First-principles data

* YAg2Sn [Fm-3m, no. 225]: DFT (LDA) formation enthalpy -0.4 eV atom⁻¹
* HfMoN2 [P-6m2]: DFT-PBEsol (remark: doubtful) phonon-limited basal-plane resistivity at room temperature 126.5 μΩ cm, phonon-limited electrical resistivity ρc at room temperature 160.3 μΩ cm, λ 2.304, electronic MFP λe (T = 300 K) 0.892 nm
* InAl2AsSb2 [I-4m2, no. 119]: AM05 conduction-band effective mass 0.06 m_e
* Pt4TeS3 [I-42m, no. 121]: PET-OMAD-S (machine-learned potential) GH 20.18 GPa, isotropic Young's modulus in the Voigt–Reuss–Hill (VRH) scheme 57.17 GPa, frequency of the highest optical mode at Γ in the computed cell 410.0 cm-1, Poisson's ratio νH in the Hill approximation 0.416
* Y2C [R-3m], at 3 GPa: DFT-PBEsol phonon-limited basal-plane resistivity at room temperature 39.90 μΩ cm, phonon-limited electrical resistivity ρc at room temperature 86.80 μΩ cm, λ 0.294, electronic MFP λe (T = 300 K) 3.909 nm; vs experiment: Y2C (R-3m) at ambient pressure: resistivity = 446 μΩ cm (293 K), resistivity = 217 μΩ cm (polycrystal, 300 K)
* TiNb3 [P4/mmm, no. 123]: PET-MAD-S 1.6 (machine-learned potential) GH 12.84 GPa, isotropic Young's modulus in the Voigt–Reuss–Hill (VRH) scheme 37.14 GPa, elastic constant C11 144.0 GPa, elastic constant C12 106.4 GPa, elastic constant C13 103.0 GPa, elastic constant C33 129.4 GPa; vs experiment: Ti0.25Nb0.75 (alloy, Im-3m): Young's modulus = 104 GPa (298 K, dynamic impact)
* TiMo3 [P4/mmm, no. 123]: DFT-r2SCAN (remark: without LO-TO splitting) highest Γ-point phonon frequency 302 cm-1
* scheelite-type BaWO4 [I41/a]: optB88-vdW theoretical minimum direct band gap 4.613 eV
* TiSiC2 [R3m, no. 160], (0001) plane strained biaxially by -0.75%: DFT-PBEsol cell parameter a 3.145 Å, cell parameter along the c axis 16.05 Å, density 3.622 g/cm³, mean nearest-neighbour (NN) spacing 1.923 Å, minimum first-shell coordination distance d_min of C 1.900 Å, longest C–neighbour distance in the first coordination sphere 2.071 Å
* cubic BAs, +2.4% biaxial strain in (110), no Poisson relaxation: MACE-MPA-0 (machine-learned potential) strain energy 19.28 meV atom⁻¹, average in-plane stress (tensile positive) 8.829 GPa
* Li2CuSb [F-43m], +2% uniaxial strain along [111]: mBJ theoretical band gap 0.8 eV
* Heusler TiRu2Al [Fm-3m]: DFT-PBEsol density 8.408 g/cm³, mean nearest-neighbour (NN) spacing 2.609 Å, cell parameter a 6.026 Å, mean bond length between the Ti site and its 8 nearest neighbours 2.609 Å